DFT results

compound & space group & system & lab value & theory & remark & mean atomic volume [A^3/atom] \\
\hline
potassium niobate & P4mm, no. 99 & -0.75% uniaxial strain parallel to [110] & unstrained KNbO3 (P4mm): volume 12.98 Å³/atom (diffraction) & WC & - & 12.8 \\
Sn5CdO6 & Pmm2 & - & - & PBE+D3(BJ) & - & 17.1 \\
Y2ScAlN4 & Cm & - & - & r²SCAN & - & 12.6 \\
NbTiBa$_2$O$_6$ & P4/mmm, no. 123 & ε$_{biax}$ = +2% in the (001) plane & - & PET-OMat-S (machine-learned potential) & - & 14.1 \\
Sc$_2$Ge$_2$Se$_5$ & P-3m1, no. 164 & - & - & r2SCAN+rVV10 & - & 23.3 \\
rubidium hexafluorostannate & P-3, no. 147 & - & - & LDA & - & 15.4 \\
CuIr & R-3m, no. 166 & - & - & PBE & - & 13.5 \\
AlSc$_3$Y$_2$N$_6$ & Cm, no. 8 & - & - & MACE-MPA-0+D3(BJ) (machine-learned potential) & - & 11.9 \\
ordered Si$_{0.5}$Ge$_{0.5}$ & Iba2, no. 45 & ε$_{biax}$ = +1.2% in the (001) plane & - & Tersoff (force field) & - & 19.9 \\
IrAl$_3$ & P6$_3$/mmc, no. 194 & - & - & PET-OMAD-S (machine-learned potential) & - & 14.3 \\
Co$_4$FeZnS$_8$ & F-43m, no. 216 & - & - & PET-OMat-S (machine-learned potential) & - & 15.6 \\
α-GeTe & R3m & - & GeTe (Fm-3m): volume 27.16 Å³/atom (diffraction) & PET-OMAD-S (machine-learned potential) & - & 26.1 \\
B1 sodium hydride & - & - & volume 14.53 Å³/atom (diffraction) & PET-MAD-S 1.6 (machine-learned potential) & - & 13.7 \\
YCrO3 & Pnma & -2% biaxial strain in the (100) plane & - & PBE & not the ground state & 10.9 \\
BiPt$_2$Y$_2$Sb & R3m, no. 160 & - & - & PBE & - & 24.8 \\
Ba3AlNbO7 & I4mm & - & - & SevenNet-l3i5 (machine-learned potential) & - & 15.3 \\
hcp scandium & - & - & volume 24.97 Å³/atom (diffraction) & PBE & - & 24.6 \\
CuPt-ordered GaP$_{0.5}$As$_{0.5}$ & - & - & - & PET-OMat-S+D3(BJ) (machine-learned potential) & - & 21.5 \\
gallium antimonide & - & - & - & MACE-MPA-0 (machine-learned potential) & - & 29.8 \\
ReNb$_3$S$_8$ & R3m, no. 160 & - & - & LDA & - & 17.5 \\
TiCa$_3$CAs$_2$ & P-6m2, no. 187 & - & - & PBEsol & - & 22.3 \\
Sc$_2$Sb$_2$SeTe$_5$ & Cm, no. 8 & - & - & LDA & - & 29.4 \\
YLa & R3m, no. 160 & 4 GPa & - & PET-MAD-S 1.6 (machine-learned potential) & - & 31.4 \\
FeLiSb & P4/nmm, no. 129 & - & - & SevenNet-0 (machine-learned potential) & - & 16.7 \\